Computed values

NaICl4 [P4/mcc]
functional: r2SCAN meta-GGA
net spin moment: 0.0 μB per atom

Pb$_{2}$SeBr$_{2}$ [Pnma]
functional: r2SCAN+rVV10
net spin moment: 0.0 μB per atom

Pb$_{6}$Rh [P4/mmm]
functional: r2SCAN meta-GGA
net spin moment: 0.0 μB per atom

Mg2Rh [I4/mmm]
functional: r2SCAN meta-GGA
net spin moment: 0.0 μB per atom

MnPt5As [P4/mmm]
functional: r2SCAN meta-GGA
net spin moment: 0.7 μB per atom
measured: saturation moment per atom 0.5059 μB (tetragonal MgPt5As-type, powder, 1.8 K, field-dependent magnetisation)

Pt$_{3}$La$_{4}$ [I$\bar{4}$3d]
functional: r2SCAN meta-GGA
net spin moment: 0.0 μB per atom

GaIn$_{2}$NaF$_{6}$ [Fm$\bar{3}$m]
functional: r2SCAN+rVV10
net spin moment: 0.0 μB per atom

NaBr$_{3}$ [R$\bar{3}$m]
functional: r2SCAN meta-GGA
net spin moment: 0.0 μB per atom

Ta$_{2}$CS$_{2}$ [P6$_{3}$/mmc]
functional: r2SCAN+rVV10
net spin moment: 0.0 μB per atom

AlB2-type NbB$_{2}$ [P6/mmm]
functional: r2SCAN meta-GGA
net spin moment: 0.0 μB per atom

Bi$_{2}$Ag$_{2}$Ba [P2$_{1}$/m]
functional: r2SCAN+rVV10
net spin moment: 0.0 μB per atom

LaSr$_{2}$H$_{7}$ [Immm]
functional: r2SCAN+rVV10
net spin moment: 0.0 μB per atom

CuGe2P2 [I-4]
functional: DFT (PBEsol)
net spin moment: 0.0 μB per atom

CoU2S5 [C2/c]
functional: r2SCAN meta-GGA
net spin moment: 0.6 μB per atom

CuHfSiAs [P4/nmm]
functional: r2SCAN+rVV10
net spin moment: 0.0 μB per atom

CoNb$_{4}$Si [P4/mcc]
functional: r2SCAN meta-GGA
net spin moment: 0.0 μB per atom

NaGeAs [P6$_{3}$mc]
functional: r2SCAN+rVV10
net spin moment: 0.0 μB per atom

Bi2InAlSe6 [Cm]
functional: optB86b-vdW
net spin moment: 0.0 μB per atom

PdRb$_{2}$I$_{2}$Br$_{4}$ [I4/mmm]
functional: r2SCAN+rVV10
net spin moment: 0.0 μB per atom

Ir$_{3}$S$_{8}$ [R$\bar{3}$]
functional: r2SCAN meta-GGA
net spin moment: 0.0 μB per atom

Bi$_{2}$IrRhZr$_{2}$ [P$\bar{4}$m2]
functional: r2SCAN+rVV10
net spin moment: 0.0 μB per atom

BeMoLiB$_{2}$ [I$\bar{4}$m2]
functional: r2SCAN meta-GGA
net spin moment: 0.0 μB per atom

AlPtBa [P2$_{1}$3]
functional: r2SCAN meta-GGA
net spin moment: 0.0 μB per atom

LaMgSn [I4/mmm]
functional: r2SCAN meta-GGA
net spin moment: 0.0 μB per atom

Mg2CuCd2P3 [Imm2]
functional: r2SCAN meta-GGA
net spin moment: 0.0 μB per atom

SnS$_{2}$C$_{2}$N$_{2}$ [P$\bar{1}$]
functional: r2SCAN+rVV10
net spin moment: 0.0 μB per atom

K4AuBO3 [P-6m2]
functional: r2SCAN+rVV10
net spin moment: 0.0 μB per atom

α-quartz BeF$_{2}$ [P3$_{1}$21]
functional: r2SCAN+rVV10
net spin moment: 0.0 μB per atom

PbGe3Se4 [R3m]
functional: vdW-DF3-opt2
net spin moment: 0.0 μB per atom

ZnRb$_{6}$S$_{4}$ [P6$_{3}$mc]
functional: r2SCAN+rVV10
net spin moment: 0.0 μB per atom

Rh$_{3}$Li [P$\bar{6}$m2]
functional: r2SCAN meta-GGA
remark: the magnetic order is undecided
net spin moment: 0.3 μB per atom

InZnPdLi [F$\bar{4}$3m]
functional: r2SCAN meta-GGA
net spin moment: 0.0 μB per atom